[DD-r2SCANH with spin-orbit coupling] rhombohedral Ba2BiTaO6 [R-3]: computed energy band gap = 3.5 eV [experiment: Ba2BiTaO6 (R-3): band gap = 3.2 eV (film, 40 nm, optical absorption)]
[HSE06 hybrid DFT] monoclinic RbMoO3F [Cm]: computed energy band gap = 3.5 eV
[HSE06 hybrid DFT] trigonal Ti2CO2 [P-3m1]: computed energy band gap = 0.8 eV
[HSE06 hybrid DFT] Cr2Se2BrCl [Pmm2]: computed energy band gap = 1.1 eV
[HSE06 hybrid DFT] triclinic Na6Nb3SbO4(PO4)6 [P1]: computed energy band gap = 3.9 eV
[DD-r2SCANH with spin-orbit coupling] tetragonal Li2YInO4 [I-4m2]: computed energy band gap = 5.3 eV
[HSE06 hybrid DFT] orthorhombic AlSbO4 [Cmmm]: computed energy band gap = 4.0 eV
[r2SCAN meta-GGA] orthorhombic Ag2(NO3)Cl [Pnma]: computed energy band gap = 2.1 eV